Calculated properties

orthorhombic CoP4 (Immm, #71) | PBEsol (remark: without LO-TO splitting) | highest phonon wavenumber at q = 0 (without LO–TO splitting): 364 1/cm
tetragonal NaBr2F (P4/mmm, #123) | LDA (remark: without LO-TO splitting) | highest phonon wavenumber at q = 0 (without LO–TO splitting): 292 1/cm
rhombohedral BiFeO3, external pressure of 2.5 GPa | SevenNet-l3i5 (machine-learned potential) (remark: without LO-TO splitting) | highest phonon wavenumber at q = 0 (without LO–TO splitting): 459 1/cm; vs observed: BiFeO3 (rhombohedral R3c) at ambient pressure: highest zone-centre phonon = 525 cm⁻¹ (bulk sample, E mode, Raman spectroscopy)
trigonal CdHgSSe (P3m1, #156), +2% biaxial strain in (0001), no Poisson relaxation | MACE-MPA-0 (machine-learned potential) (remark: without LO-TO splitting) | highest phonon wavenumber at q = 0 (without LO–TO splitting): 212 1/cm
trigonal MgZn3O4 (P3m1, #156), [0001] axis strained by +4.5%, remaining dimensions unchanged | PBEsol (remark: without LO-TO splitting) | highest phonon wavenumber at q = 0 (without LO–TO splitting): 558 1/cm
rhombohedral In5P3As2 (R3m, #160) | PET-OMat-S (machine-learned potential) (remark: without LO-TO splitting) | highest phonon wavenumber at q = 0 (without LO–TO splitting): 309 1/cm
Bi2SeTe2, sheet | LDA (remark: without LO-TO splitting) | highest phonon wavenumber at q = 0 (without LO–TO splitting): 161 1/cm
2H-SiGe, uniaxial [0001] strain of -2.4% | GFN1-xTB (tight binding) (remark: without LO-TO splitting) | highest phonon wavenumber at q = 0 (without LO–TO splitting): 346 1/cm; vs observed: Si0.5Ge0.5 (diamond-type random alloy, Fd-3m): highest zone-centre phonon = 490 cm⁻¹ (film, 300 K, Raman scattering)
PdFe2 (P-3m1) | PET-OMat-S (machine-learned potential) (remark: without LO-TO splitting) | highest phonon wavenumber at q = 0 (without LO–TO splitting): 244 1/cm
orthorhombic ScCrH2 (Pmmm, #47) | PET-OMat-S (machine-learned potential) (remark: without LO-TO splitting) | highest phonon wavenumber at q = 0 (without LO–TO splitting): 1442 1/cm
As, sheet | LDA (remark: without LO-TO splitting) | highest phonon wavenumber at q = 0 (without LO–TO splitting): 321 1/cm
tetragonal Ba3HfTi2O9 (P4mm, #99) | MACE-MPA-0 (machine-learned potential) (remark: without LO-TO splitting) | highest phonon wavenumber at q = 0 (without LO–TO splitting): 744 1/cm